Task: estimate the HSE06 hybrid DFT result for GeSnC in Fdd2, orthorhombic.
Answer: calculated band gap 0.00 eV

Task: estimate the HSE12s+SOC result for Ga2Al5N4Bi3 in R3m.
Answer: calculated band gap 0.00 eV

Q: What does HSE06 hybrid DFT give for BaSrIn4O8 in P-31m?
A: The calculated band gap is 2.70 eV.

Q: What does HSE06 hybrid DFT give for Na2FeC5N6H4O3 in Pnnm, orthorhombic?
A: The calculated band gap is 4.03 eV.
As measured, it has an optical gap of 2.5 eV (single crystal, along c, 100 K, polarized absorption).

Q: What does evGW0@r2SCAN give for Mg2Ti2Ir2InAl in P-4m2, tetragonal (+0.5% equibiaxial strain in (001))?
A: The calculated band gap is 1.26 eV.

Task: estimate the DFT-LDA result for Sc3Ni2Cu in P-3m1 (-2.4% biaxial strain in the (0001) plane).
Answer: calculated band gap 0.00 eV

Q: What does HSE06 hybrid DFT give for Pt2GeSi2 in P6_3/mmc, hexagonal?
A: The calculated band gap is 0.00 eV.

Task: estimate the DFT (PBEsol) result for CuNbO3 in C2/m, monoclinic (+1.5% [001] uniaxial strain, lateral dimensions fixed).
Answer: calculated band gap 1.08 eV
In the lab, unstrained CuNbO3 (monoclinic, C2/m) shows a band gap of 2.0 eV.

Task: estimate the LDA (VWN) result for Co3GaGe2 in P6/mmm, hexagonal.
Answer: calculated band gap 0.00 eV

Task: estimate the DFT-LDA result for Mo4S2Se5Te in P3m1, trigonal.
Answer: calculated band gap 0.24 eV

Task: estimate the HSE06 hybrid DFT result for Zn2Sb2O7 in C2/m, monoclinic.
Answer: calculated band gap 3.46 eV

Task: estimate the HSE06 hybrid DFT result for LaNiGe in P63/mmc.
Answer: calculated band gap 0.00 eV